HSE run on rhombohedral Pd4In3 (space group R-3, No. 148) finished: atomic volume = 17.2 Å^3/atom
SG4 run on rhombohedral Rh2Pd3 (space group R-3m, No. 166), under an applied pressure of 4 GPa finished: atomic volume = 13.9 Å^3/atom
r2SCAN+D3(BJ) run on triclinic SeS (space group P1, No. 1) (remark: doubtful: it relaxed to a cell whose proportions differ from the given one's by over 8%) finished: atomic volume = 25.9 Å^3/atom
r²SCAN run on tetragonal LuNb2Al4 (space group I4/mmm, No. 139), biaxially strained by +3% in the (001) plane finished: atomic volume = 18.8 Å^3/atom
GGA-PBEsol run on monoclinic Hf4Pt3Pd (space group Pm, No. 6) finished: atomic volume = 18.3 Å^3/atom
HSE run on cubic In7Te (space group Fm-3m, No. 225), uniaxially strained by -0.8% along [111] finished: atomic volume = 28.1 Å^3/atom
rev-vdW-DF2 run on monoclinic Ta5S8 (space group C2/m, No. 12), under an applied pressure of 1.5 GPa finished: atomic volume = 17.6 Å^3/atom
PET-OMat-S (machine-learned potential) run on orthorhombic PuIn2 (space group Cmmm, No. 65) (remark: not the ground state) finished: atomic volume = 25.6 Å^3/atom
CHGNet 0.3.0 (machine-learned potential) run on rhombohedral VFe4AlSi2 (space group R3m, No. 160) finished: atomic volume = 11.1 Å^3/atom
r²SCAN run on tetragonal Fe3Co3Ni (space group I4mm, No. 107) finished: atomic volume = 11.2 Å^3/atom
rigid-ion Morse (force field) run on post-perovskite Fe2O3, biaxially strained by -2.4% in the (010) plane finished: atomic volume = 8.7 Å^3/atom; vs experiment: unstrained Fe2O3 (R-3c): volume = 10.04 Å³/atom (diffraction)
BEEF-vdW run on trigonal Sc6Sn2N (space group P-3m1, No. 164) finished: atomic volume = 20.3 Å^3/atom